Calculated properties

GaAlSb2 [C2/m, monoclinic], (001)-plane biaxial strain: +2% by revPBE -> calculated energy band gap 0.0 eV
W2Mo2SSe7 [P3m1, trigonal], (0001)-plane biaxial strain: -0.5% by PBE0@PBE -> calculated energy band gap 1.8 eV
GaAl2As3 [P3m1, trigonal], -1.6% strain applied along the [1-100] axis by LDA -> calculated energy band gap 1.1 eV
cubic PbTiO3 [Pm-3m], started as Pmmm by HSE06 -> calculated energy band gap 2.8 eV
wurtzite ZnSe by PBE+D4 -> calculated energy band gap 1.4 eV [observed: band gap = 2.8 eV (wurtzite, 300 K, direct)]
monoclinic ZrO2 [P21/c], +1.5% biaxial strain in the (001) plane by HSE06@PBE -> calculated energy band gap 5.5 eV [observed: unstrained ZrO2 (P21/c): band gap = 5.5 eV]
In3AlAs4 [Amm2, orthorhombic], constrained to the In3AlSb4 lattice by mBJ -> calculated energy band gap 0.0 eV
In2GaN3 [I4/mmm, tetragonal] by PBEsol0 -> calculated energy band gap 1.9 eV
LiReO4 [Fd-3m, cubic] by PBE -> calculated energy band gap 4.1 eV
InAl2As3 [Cm, monoclinic] by PBE -> calculated energy band gap 1.1 eV
CuMnAs [Pmm2, orthorhombic], (001)-plane biaxial strain: -0.5% by PBEsol -> calculated energy band gap 0.0 eV
LiAuTaCl6 [R3], -1% uniaxial strain along [1-100] by LDA -> calculated energy band gap 0.0 eV
Cs2S3 [Cmc21], -1% biaxial strain in the (010) plane by LDA -> calculated energy band gap 1.2 eV
ZrPtP2Cl2 [Pm, monoclinic] by HSE06@PBE -> calculated energy band gap 0.4 eV
SiO2 [I-42d, tetragonal] by PBE -> calculated energy band gap 6.0 eV [observed: SiO2 (phase not stated): band gap = 9.0 eV (300 K)]
stannite Ag2ZnSnS4, (110)-plane biaxial strain: -0.75% by HSE06@PBE -> calculated energy band gap 1.2 eV